Simulation summary

We ran PBEsol on CaF2-type nickel disilicide(111) (12.4 Å slab) and found that its density of states within about 0.2 eV of the Fermi level is 0.305 states/eV per atom.

We ran revTPSS on 2H-tungsten ditelluride and found that its hole mass (harmonic mean over directions) is 0.468 m_e.

We ran PET-OMAD-S (machine-learned potential) on HfTi2(11-20) (P-6m2, no. 187) (7.0 Å slab) and found that its surface energy is 1.91 J/m².

We ran PBE0@PBE on Al2Ge2O7(001) (C2/c, no. 15) (13.7 Å slab) and found that its ionization potential is 9.66 eV.

When NiSi2Ti(100) (Pmn21, no. 31) (3.8 Å slab) is calculated with LDA, the work function is 4.71 eV.

When MgZnAl4O8 (F-43m) is calculated with PBE, the calculated band gap is 4.31 eV.

In the lab, MgH2 (Pbcn) shows a = 4.521, b = 5.438, c = 4.934 Å (295 K, powder diffraction, on the paper's own axes). When γ-magnesium hydride (Pbcn, no. 60) is calculated with r2SCAN, the lattice constant a is 4.463 Å, the lattice constant b is 5.388 Å and the lattice constant c is 4.892 Å.

When O4TiV (I-4m2, no. 119) is calculated with PBEsol, the density of states within about 0.4 eV of the Fermi level is 0.444 states/eV per atom, the spin polarisation near the Fermi level is 85.01 % and the largest spin moment on one atom is 0.735 μB.

When Y3InN4 (Pm-3m) is calculated with PBEsol, the highest zone-centre vibration of the computed cell is 429.3 cm⁻¹ and the energy of mixing from YN and InN in the Fm-3m structure is 29.29 meV/atom.

We ran PBE on AlGeY(010) (Cmcm, no. 63) (20.6 Å slab) and found that its work function is 2.48 eV.

We ran MACE-MPA-0 (machine-learned potential) on a neutral N vacancy (next to 3 Ge) in HfGe5N8 (I-4) (28-atom cell, from the pure elements) and found that its formation energy is 1.38 eV.

When Mg3MnTe4 (P-4m2) is calculated with PBE, the largest spin moment on one atom is 4.166 μB.

We ran LDA on a neutral vacant oxygen site (5-fold site) in post-perovskite calcium iridate (30-atom simulation cell, with respect to the elemental phases) (remark: doubtful: it includes the strain energy of another functional's geometry) and found that its formation energy is 3.97 eV.

We ran SCAN on HfS4Zr(100) (I-4m2, no. 119) (10.1 Å slab) and found that its ionization potential is 6.35 eV.

When the (111) surface of Au (Fm-3m) is measured, the work function is 5.31 eV (fcc, (111) face). We ran r²SCAN+D3(BJ) on face-centered cubic gold(111) (7.1 Å slab) and found that its work function is 5.18 eV.

We ran PBEsol on a neutral vacant selenium site in S5Se3Sn4 (R3m, no. 160) (24-atom simulation cell, with respect to the elemental phases) and found that its formation energy is 1.41 eV.

When a slab model of the (001) surface of AuCuSn (≈13 Å thick, Sn → In substitution at the outermost Sn sites) is calculated with PBE, the density of states within about 0.2 eV of the Fermi level is 0.403 states/eV per atom.

When the (0001) surface of SnGe (R-3m) (7.1 Å film, hydrogen-capped) is calculated with PBEsol, the ionization potential is 4.59 eV.

When GeSi13 (R3m) is calculated with PBE0, the calculated widest gap near the Fermi level is 1.859 eV and the calculated gap between filled and empty levels is 1.859 eV.

When the (11-20) surface of AlGaAs2 (P3m1) (12.0 Å film) is calculated with PBEsol, the calculated band gap is 1.12 eV.

When Ge4Si2Ta3 (C2, no. 5) is calculated with PBEsol, the formation energy is -0.38 eV per atom.

When AgK2S4Ta (Fddd, no. 70) is calculated with LDA (remark: doubtful: it includes the strain energy of another functional's geometry), the formation energy is -1.14 eV per atom.

When substitutional silver on the magnesium site (site 1 of 2) in magnesium sulfide (P63mc, no. 186) (1-in-16 replacement) is calculated with MACE-MPA-0 (machine-learned potential), the substitution energy is 3.24 eV.

We ran LDA on a two-dimensional structure of HfS5SeSn2 (Cm, no. 8) (thickness 1 layer) (remark: doubtful) and found that its ionization potential is 6.58 eV.